Computed values

GGA-PBEsol gives GeSi3 (P2/m) a computed electronic band gap of 0.40 eV.
HSE06@PBE gives Mg4SnZnO6 (P2/m) (at 6 GPa) a computed electronic band gap of 1.32 eV.
PET-OMat-S (machine-learned potential) gives Co3Rh3Ru2 (P3m1, trigonal) (+1% isotropic strain within the (0001) plane) a cell volume per atom of 13.2 Å3/atom.
PET-OMat-S (machine-learned potential) predicts that Li6NBr3 (Fm-3m, cubic) has a cell volume per atom of 18.2 Å3/atom. When it is measured, the volume is 17.59 Å³/atom (diffraction).
GGA-PBE gives Ti2AgScO6 (I-42m, tetragonal) a computed electronic band gap of 1.57 eV.
GGA-PBEsol gives GaSc6N7 (Immm, orthorhombic) a cell volume per atom of 11.0 Å3/atom.
PBE+U predicts that CsRbCrO3 (Cmce) has a maximum spin magnetic moment on a single atom of 1.920 μB.
MACE-MPA-0 (machine-learned potential) predicts that rutile nickelous fluoride (remark: without LO-TO splitting) has a highest optical phonon frequency at Γ of 469 cm^-1.
GGA-PBE predicts that rhombohedral Sb (R-3m) (-1% uniaxial strain along [11-20]) (remark: doubtful) has a near-Fermi-level density of states (DOS, window half-width ≈ 0.2 eV) of 0.066 states/eV per atom.
r²SCAN gives Sc2Ag2TeSe3 (Fmm2, orthorhombic) a cell volume per atom of 29.1 Å3/atom.
r²SCAN predicts that vacancy-ordered double perovskite rubidium hexachloropalladate(IV) (remark: doubtful) has a harmonic mean of the directional hole effective masses of 1.870 m0.
GGA-PBEsol predicts that calcite-type gallium orthoborate has a cell length a of 4.590 Å, a cell parameter along the c axis of 14.17 Å, a ρ of 4.952 g/cm3 and an avg. NN distance rNN of 1.505 Å. Experimentally, GaBO3 (R-3c) has a = 4.571, c = 14.192 Å (single crystal, 293 K, single-crystal X-ray diffraction).
AM05 gives Co6WNb (P-6m2, hexagonal) (+2.4% isotropic strain within the (0001) plane) a near-Fermi-level density of states (DOS, window half-width ≈ 0.2 eV) of 0.961 states/eV per atom.
GGA-PBE gives Mn2SeTe (R3m, rhombohedral) (ferromagnetic (10-10) sheets with alternating magnetization) a maximum spin magnetic moment on a single atom of 4.025 μB.
GGA-PBEsol predicts that AlBN2 (P3m1) has a lowest q = 0 optical phonon frequency ν_opt (minus sign if imaginary) of 301.7 cm^-1.
DFT-LDA gives PtHfS4 (P2/m, monoclinic) a computed smallest valence-to-conduction band gap at the same k-point of 0.786 eV.